First-principles data

formula & symmetry & case & functional & remark & result & experimental value \\
\hline
HfZrN & Cmmm & +2% uniaxial strain along [010], other dimensions held & r2SCAN & - & average nearest-neighbour interatomic distance 2.252 Å; smallest first-neighbour distance of nitrogen 2.234 Å; d$_{max}$ from N to its first coordination shell 2.317 Å & - \\
CuMnSb & I-4m2 & - & PBE & - & volume per atom 18.8 Å^3/atom & - \\
Cd$_{5}$Zn$_{2}$SSe$_{6}$ & R3m & +4.5% biaxial strain in the (10-10) plane, other dimensions held & Stillinger-Weber (force field) & - & energy difference ΔE with respect to the unstrained lattice 42.41 meV atom⁻¹; mean in-plane stress σ$_{∥}$ (positive = tensile) 5.484 GPa & - \\
ordered Ga$_{0.5}$Sc$_{0.5}$N & P3m1 & - & MACE-MPA-0 (machine-learned potential) & - & volume per atom 10.6 Å^3/atom & - \\
wurtzite cadmium sulfide & - & +6.75% shear strain between [11-20] and [0001] & PBE+D3(BJ) & - & CBM effective mass 0.12 m_0 & unstrained CdS (hexagonal, P63mc): electron mass = 0.21 m_e \\
PtNiCu$_{6}$ & P4/mmm & +4.5% biaxial strain in the (001) plane, other dimensions held & PET-OMat-S (machine-learned potential) & - & energy difference ΔE with respect to the unstrained lattice 45.73 meV atom⁻¹; mean in-plane stress σ$_{∥}$ (positive = tensile) 11.93 GPa & - \\
SbSe & P63/mmc & - & PBEsol & - & ΔH$_{f}$ -0.03 eV/atom & - \\
Pb5SSeTe3 & I4mm & -1.6% uniaxial strain along [001] & GFN1-xTB (tight binding) & - & energy difference ΔE with respect to the unstrained lattice 5.151 meV atom⁻¹; σ (uniaxial, tension positive) -4.357 GPa & - \\
L12 TiAl3 & Pm-3m & - & SevenNet-0 (machine-learned potential) & - & ΔH$_{f}$ -0.47 eV/atom & TiAl3 (I4/mmm): formation enthalpy = -147.7 kJ/mol, or -0.3827 eV/atom (298 K, direct reaction calorimetry) \\
BiSb (bismuth antimonide) & P2/m & - & LDA & - & volume per atom 32.2 Å^3/atom & - \\
TiNbN$_{2}$ & I4$_{1}$/amd & - & PBE & - & cell parameter a 4.341 Å; length of lattice vector c 8.678 Å; ρ$_{calc}$ 6.856 g/cm³; average nearest-neighbour interatomic distance 2.138 Å & - \\
4H-zinc sulfide & - & started as P63mc (form 2) & PBE+D3(BJ) & doubtful: it includes the strain energy of another functional's geometry & energy per atom referenced to form 1 in space group P63mc 0.90 meV atom⁻¹ & - \\
TaIrAl$_{2}$ & I-4m2 & +2.4% uniaxial strain along [110], other dimensions held & PBE & - & D(E$_{F}$) 0.563 states/eV per atom; mean Fermi speed 3.435 10⁵ m/s & - \\
WVS4 & P-6m2 & - & MS2 & - & magnetization M 0.15 μ_B/atom & - \\
Cd$_{3}$S$_{2}$Se & P31m & - & LDA & - & CBM effective mass 0.08 m_0 & - \\
AsAl2BN4 & Pm & - & PET-OMat-S (machine-learned potential) & without LO-TO splitting & highest phonon wavenumber at q = 0 (without LO–TO splitting) 1004 1/cm & - \\
2H-Si$_{0.5}$Ge$_{0.5}$ & - & -1.2% uniaxial strain along [11-20] & LDA & - & volume per atom 20.4 Å^3/atom & - \\
violarite (FeNi$_{2}$S$_{4}$) & - & +1.5% biaxial strain in the (111) plane & CHGNet 0.3.0 (machine-learned potential) & - & energy difference ΔE with respect to the unstrained lattice 1.926 meV atom⁻¹; mean in-plane stress σ$_{∥}$ (positive = tensile) 1.368 GPa & - \\
AlInGa2O6 (aluminum indium gallium oxide) & P-3m1 & - & PBEsol & without LO-TO splitting & highest phonon wavenumber at q = 0 (without LO–TO splitting) 676 1/cm & - \\
B1 lanthanum antimonide & - & - & PET-OMAD-S (machine-learned potential) & - & volume per atom 34.1 Å^3/atom & volume = 34.35 Å³/atom (diffraction) \\
CrNiTe$_{2}$ & P-3m1 & - & PBEsol & - & ρ$_{calc}$ 8.075 g/cm³; average nearest-neighbour interatomic distance 2.658 Å; cell parameter a 3.935 Å; length of lattice vector c 5.611 Å; average distance from the Ni site to its 8 nearest neighbors 2.685 Å & - \\
YNiC$_{2}$ & Amm2 & -1% biaxial strain in the (001) plane & PET-OMAD-S (machine-learned potential) & - & energy difference ΔE with respect to the unstrained lattice 1.981 meV atom⁻¹; mean in-plane stress σ$_{∥}$ (positive = tensile) -2.800 GPa & - \\
monoclinic sodium hydroxide & P2$_{1}$/m & -2% biaxial strain in the (001) plane & PET-MAD-S 1.6 (machine-learned potential) & - & energy difference ΔE with respect to the unstrained lattice 3.027 meV atom⁻¹; mean in-plane stress σ$_{∥}$ (positive = tensile) -2.505 GPa & - \\
SiO2 & C2221 & +3% uniaxial strain along [001], other dimensions held & PBEsol & - & calculated VBM–CBM gap 5.43 eV & unstrained SiO2 (phase not stated): band gap = 9.0 eV (indirect) \\